Computed values

Compound & Symmetry & Case & Functional & Remark & Result & lab value \\
\hline
tetragonal In$_{5}$N$_{2}$P$_{2}$As & I$\bar{4}$m2 & - & DFT-PBEsol & without LO-TO splitting & highest phonon wavenumber at q = 0 (without LO–TO splitting) 431 cm⁻¹ & - \\
orthorhombic Ti$_{3}$VSi$_{4}$ & Pmmm & ε_[100] = -1.2%, uniaxial & PW91 & - & D(E) averaged from about 0.2 eV below to about 0.2 eV above E$_{F}$ 0.608 states/eV per atom & - \\
rock salt ScAs & - & ε$_{biax}$ = +2% in the (001) plane & DFT-r2SCAN & - & mean atomic volume 21.3 Å^3/atom & unstrained ScAs (Fm-3m): volume = 20.39 Å³/atom (diffraction) \\
Li2ScYS4 & C2/m & - & DFT-r2SCAN & - & mean atomic volume 19.1 Å^3/atom & - \\
tetragonal WSi$_{2}$ & I4/mmm & ε_[100] = -2.25%, uniaxial & PET-OMAD-S (machine-learned potential) & - & strain energy E$_{s}$ 7.409 meV per atom; uniaxial stress (+ tensile, − compressive) -7.940 GPa & - \\
orthorhombic YNbO$_{4}$ & Cmmm & at 12 GPa & DFT-r2SCAN & - & mean atomic volume 12.5 Å^3/atom & YNbO4 (C2/c) at ambient pressure: volume = 12.36 Å³/atom (diffraction) \\
matlockite-type BaFCl & - & at 1.5 GPa & r2SCAN+D4 & - & mean atomic volume 22.5 Å^3/atom & BaFCl (P4/nmm) at ambient pressure: volume = 23.25 Å³/atom (diffraction) \\
TiTaAl2 & P4/mmm & - & DFT-PBE & - & lattice parameter a 2.836 Å; unit cell dimension c 8.231 Å; calculated density 7.091 g/cc; average nearest-neighbor distance 2.836 Å & - \\
trigonal Ba$_{2}$SrHf$_{3}$O$_{9}$ & P$\bar{3}$m1 & - & MACE-MPA-0 (machine-learned potential) & - & C$_{44}$ 103.1 GPa; Hill-averaged Poisson ratio 0.249; longitudinal acoustic velocity (polycrystalline average) 6.077 km/s; isotropic aggregate V$_{S}$ 3.514 km/s; Debye temperature (elastic) 474.6 K & - \\
In2GaAl2P5 & R3m & +1% biaxial strain in the (10-10) plane & HSE06+D3(BJ) & - & calculated VBM–CBM gap 1.84 eV & - \\
NaBi2 & Fd-3m & - & DFT-r2SCAN & - & K$_{0}$ 34 GPa & - \\
Rb2TeO3 & C2/m & - & SevenNet-l3i5 (machine-learned potential) & - & mean atomic volume 24.8 Å^3/atom & volume = 22.73 Å³/atom (diffraction) \\
TaZrCN & R3m & on the lattice of TaNbCN & rSCAN & - & D(E) averaged from about 0.2 eV below to about 0.2 eV above E$_{F}$ 0.268 states/eV per atom; average band velocity magnitude at E$_{F}$ 8.329 10⁵ m/s & - \\
monoclinic Hf$_{4}$ZrW$_{3}$C$_{8}$ & Cm & - & DFT-PBE & - & D(E) averaged from about 0.4 eV below to about 0.4 eV above E$_{F}$ 0.257 states/eV per atom & - \\
orthorhombic Cu$_{5}$NiSn$_{2}$ & Amm2 & ε$_{biax}$ = -1% in the (010) plane & DFT-PBEsol & - & D(E) averaged from about 0.2 eV below to about 0.2 eV above E$_{F}$ 0.394 states/eV per atom; mean in-plane stress σ$_{∥}$ (positive = tensile) -1.401 GPa & - \\
rhombohedral Cs$_{2}$FI & R$\bar{3}$m & - & PET-MAD-S 1.6 (machine-learned potential) & - & formation energy per atom -2.33 eV per atom & - \\
antifluorite Na$_{2}$Te & - & - & DFT (LDA) & - & calculated lowest direct bandgap 2.110 eV & - \\
R-MnO$_{2}$ & - & ε$_{biax}$ = -3% in the (001) plane & DFT-PBE & - & lattice parameter a 9.013 Å; lattice parameter b 2.784 Å; unit cell dimension c 4.786 Å; calculated density 4.808 g/cc; average nearest-neighbor distance 1.880 Å; shortest bond length from O to its first coordination sphere 1.876 Å & MnO2 (Pnma): a = 9.264, b = 2.859, c = 4.513 Å (diffraction, on the paper's own axes); unstrained MnO2 (ramsdellite, Pnma): density = 4.83 g/cm³ (measured specific gravity) \\
CrO3 & Ama2 & - & GW (G₀W₀@PBE) & - & calculated lowest direct bandgap 3.868 eV & optical gap = 2.0 eV (crystalline) \\
monoclinic Ag$_{3}$Cu$_{3}$In$_{2}$ & Pm & - & DFT (LDA) & - & mean atomic volume 15.3 Å^3/atom & - \\
orthorhombic CoNi$_{2}$B$_{3}$ & Amm2 & - & DFT-PBE & - & lattice parameter a 8.964 Å; lattice parameter b 2.931 Å; unit cell dimension c 7.296 Å; calculated density 7.234 g/cc; average nearest-neighbor distance 1.942 Å & - \\
orthorhombic Sb$_{2}$WO$_{6}$ & Aea2 & ε$_{biax}$ = +1.5% in the (010) plane & DFT-PBEsol & - & mean atomic volume 13.6 Å^3/atom & unstrained Sb2WO6 (P-1): volume = 14.04 Å³/atom (295 K, diffraction) \\
La2RuScO6 & P4/mmm & at 3 GPa & PET-OMat-S (machine-learned potential) & - & mean atomic volume 12.8 Å^3/atom & - \\
orthorhombic Ca$_{2}$NbSnO$_{6}$ & Pmm2 & - & WC & doubtful: it includes the strain energy of another functional's geometry & formation energy per atom -2.52 eV per atom & - \\
rock salt PbSe & Fm$\bar{3}$m & - & rev-vdW-DF2 & - & formation energy per atom -0.57 eV per atom & formation enthalpy = -103 kJ/mol, or -0.5338 eV/atom (cubic) \\
hexagonal InTe & P6$_{3}$/mmc & ε$_{biax}$ = -2.4% in the (0001) plane & PET-OMAD-S+D3(BJ) (machine-learned potential) & - & mean atomic volume 31.8 Å^3/atom & unstrained InTe (Fm-3m): volume = 29.22 Å³/atom (diffraction) \\
monoclinic SnGeSiN$_{4}$ & Pm & ε$_{biax}$ = -2.4% in the (100) plane & HSE06@PBE & - & calculated lowest direct bandgap 3.025 eV & - \\
orthorhombic CrSBr & Pmmn & - & WC & - & magnetization M 1.00 μB/atom & saturation moment per atom = 0.9167 μB (orthorhombic layered van der Waals, single crystal, in a saturating field, magnetization) \\
tetragonal La$_{2}$ReO$_{5}$ & P4/n & - & r2SCAN+D3(BJ) & without LO-TO splitting & highest phonon wavenumber at q = 0 (without LO–TO splitting) 764 cm⁻¹ & - \\
rhombohedral AuGaSeTe & R3m & ε$_{biax}$ = +0.5% in the (0001) plane & vdW-DF-cx & - & D(E) averaged from about 0.2 eV below to about 0.2 eV above E$_{F}$ 0.189 states/eV per atom; average band velocity magnitude at E$_{F}$ 3.843 10⁵ m/s & - \\
orthorhombic ordered Mg$_{0.5}$Cd$_{0.5}$GaAlO$_{4}$ & Imm2 & ε_[100] = +2%, uniaxial & DFT (LDA) & - & calculated VBM–CBM gap 2.73 eV & - \\
TaPtS$_{4}$ & - & nanosheet, biaxially strained in plane by +1.5% & DFT-PBE & - & calculated VBM–CBM gap 0.00 eV & - \\